First-principles data

Within optB88-vdW, a two-dimensional (2D) nanosheet of PtPdTe$_{2}$Se$_{2}$ (Pm, monoclinic) (1-layer) (remark: doubtful) is found to have a conduction band minimum below the vacuum level of 5.1 eV.
Within GGA-PBEsol, VCrSe$_{2}$ (P$\bar{3}$m1, trigonal) (remark: not the ground state) is found to have a total magnetic moment per atom of 1.2 Bohr magnetons per atom.
A sheet of BiSbSe3 (C2/m) (1 layer) was studied in PBE+D3(BJ), where its hole effective mass (harmonic mean over directions) equals 0.669 m_e.
As measured, AlN (F-43m) has a = 4.38 Å (zincblende, metastable polytype). Within GGA-PBE, aluminium nitride (AlN) (F$\bar{4}$3m, cubic) is found to have a lattice parameter a of 4.401 angstrom.
A sheet of GeSb2Te4 (R3m) (1 layer) was studied in LDA (remark: doubtful), where its conduction band minimum below the vacuum level equals 5.0 eV.
Within LDA, neutral Va$_\text{Sn}$ in GeSiCSn (R3m, rhombohedral) (28-atom cell, chemical potentials of the pure elements) (remark: doubtful: it includes the strain energy of another functional's geometry) is found to have a formation energy of 4.0 eV.
Within PBEsol+D3(BJ), the MgIn$_{3}$(111) surface (Pm$\bar{3}$m, cubic) (slab thickness = 10.7 Å) is found to have an electron work function of 3.9 eV.
Within PET-MAD-S 1.6 (machine-learned potential), Th2Al (I4/mcm) is found to have a Voigt–Reuss–Hill shear modulus of 24.45 GPa, a Young's modulus (Voigt–Reuss–Hill average) of 64.08 GPa, a stiffness matrix element C11 of 83.91 GPa, a stiffness matrix element C12 of 50.13 GPa, a stiffness matrix element C13 of 38.30 GPa and a stiffness matrix element C33 of 86.09 GPa.
Within LDA, TiSi$_{2}$O$_{6}$ (C2, monoclinic) is found to have a max. Γ phonon freq. (computed cell) of 1073 1/cm and a mixing enthalpy with respect to P3121 SiO$_{2}$ and P3121 TiO$_{2}$ of -1.054 meV atom⁻¹.
Experimentally, bulk Zr (P63/mmc) has a band gap of 0 eV (a metal, no gap). the hexagonal close-packed zirconium(11$\bar{2}$0) surface (slab thickness = 9.7 Å) was studied in GGA-PBE, where its theoretical electronic band gap equals 0.0 eV.
A sheet of TiSSe (P-3m1) (1 layer) was studied in LDA (remark: doubtful: the reference from which the result counts may be unsound), where its E$_{vac}$ − E$_{VBM}$ equals 6.4 eV.
Within HSE, a two-dimensional (2D) nanosheet of CrNbSe$_{4}$ (Pmn2$_{1}$, orthorhombic) (N = 2 layers) is found to have a highest spin moment of any atom of 3.065 μ_B.
Experimentally, GeO2 (rutile, P42/mnm) has a band gap of 4.6 eV. Within r²SCAN, β-quartz germanium(IV) oxide (P6$_{2}$22, hexagonal) is found to have a theoretical electronic band gap of 3.6 eV.
The (010) surface of Ni2SiGe (Pmc21) (17.0 Å film) was studied in GGA-PBE, where its theoretical electronic band gap equals 0.0 eV.
N$_\text{O}$ (site 2 of 4) in Ru$_{3}$IrO$_{8}$ (Pmmm, orthorhombic) (N doping level: 12.5%) was studied in GGA-PBE, where its DOS within ~0.4 eV of E$_{F}$ equals 0.599 states/eV per atom.
the indium gallium aluminum oxide InGaAl2O6 (No. 155) was studied in GGA-PBE (remark: doubtful), where its hole effective mass (harmonic mean over directions) equals 2.843 m_e.
Within GGA-PBEsol, a neutral Ge vacancy (next to 6 Fe and 3 Hf) in HfFeGe (P31m) (27-atom cell, from the pure elements) is found to have a formation energy of 2.5 eV.
A two-dimensional (2D) nanosheet of Ga$_{2}$TeSe was studied in LDA (remark: doubtful), where its conduction band minimum below the vacuum level equals 3.9 eV.
Within r²SCAN, Te$_{2}$MoO$_{9}$ (P$\bar{3}$m1, trigonal) (remark: doubtful: it includes the strain energy of another functional's geometry) is found to have an enthalpy of formation of -1.3 eV per atom.
Within GGA-PBE, In$_\text{Ge}$ (next to 2 Ge and 2 Si) in Ge$_{5}$Si (Cm, monoclinic) (+1% biaxial strain in the (001) plane, 1/25 doping) (remark: doubtful: it includes the strain energy of another functional's geometry) is found to have a substitution energy of 0.7 eV.
Within SevenNet-0 (machine-learned potential), Rh$_{2}$CdPb$_{2}$Ge (Fmm2, orthorhombic) is found to have a B$_{0}$ of 79 GPa.
the hexagonal Pd$_{2}$Ge(10$\bar{1}$0) surface (P$\bar{6}$2m, hexagonal) (slab thickness = 5.8 Å) was studied in GGA-PBE (remark: doubtful), where its DOS within ~0.2 eV of E$_{F}$ equals 0.318 states/eV per atom.
Within GGA-PBE, neutral Va$_\text{Sn}$ (next to 3 S and 3 Se) in a sheet of HfSn$_{2}$S$_{4}$Se$_{2}$ (27 atoms per supercell) (remark: doubtful) is found to have a conduction band minimum below the vacuum level of 5.5 eV.
In experiments on Al2O3 (R-3c), the band gap is 8.8 eV (α, 300 K). α-Al2O3 (R-3c) was studied in LDA, where its theoretical electronic band gap equals 6.4 eV.